Computed values

compound & symmetry & case & expt. & method & remark & max. atomic spin moment m_s [μ_B] \\
\hline
Cd4MnS4Se (100) surface & I-4 & film 13.8 angstroms in thickness & - & GGA-PBEsol & - & 4.143 \\
CaMn2Bi2 & P-3m1 & - & ordered moment 3.85 μB (trigonal CaAl2Si2-type, for Mn, neutron diffraction) & GGA-PBEsol & - & 3.921 \\
6H-zinc sulfide & - & neutral vacant Zn site (Va_Zn) (site 1 of 3), 36-atom simulation cell & - & DFT-LDA & - & 0.000 \\
chalcopyrite silver gallium selenide & I-42d & substitutional Au on the Ga site (Au_Ga), substitution level 1/8 & - & DFT-LDA & - & 0.000 \\
K2VCl3F (010) surface & Immm & film 7.3 angstroms in thickness & - & r2SCAN+rVV10 & not the ground state & 2.409 \\
orthorhombic yttrium nickelate perovskite (001) surface & - & film 5.1 angstroms in thickness & - & r²SCAN & - & 0.835 \\
Ba2CuF6 & Cmce & - & - & GGA-PBEsol & - & 0.708 \\
Cr5Al & Cmmm & - & - & vdW-DF2 & doubtful: the moment doesn't fit the electron count, so bands are partly filled on this k-mesh & 1.871 \\
CuMnBiSe3 (010) surface & P21/m & film 5.9 angstroms in thickness & - & r2SCAN+rVV10 & not the ground state & 4.035 \\
PbMn2I6 & C2/m & - & - & r2SCAN+D3(BJ) & - & 4.648 \\
NiO (nickel oxide) & R-3m & - & ordered moment 1.8 μB (NaCl type, rhombohedrally distorted, for Ni) & r²SCAN & - & 1.592 \\
BaV2F6 (11-20) surface & P-31m & film 8.3 angstroms in thickness & - & HISS & not the ground state & 2.461 \\
RbKNaSb & F-43m & neutral vacant K site (Va_K), 32-atom simulation cell & - & r2SCAN0 & - & 0.100 \\
Ag2MnGeS4 & I-4 & - & - & OFR2 & - & 4.228 \\
BaMo2F8 (010) surface & Immm & film 12.5 angstroms in thickness & - & HSE & not the ground state & 1.939 \\
LaInF6 & Fm-3m & neutral H in an interstitial position (H_i), 32-atom simulation cell & - & GGA-PBEsol & doubtful: two programs disagree under PBEsol & 0.905 \\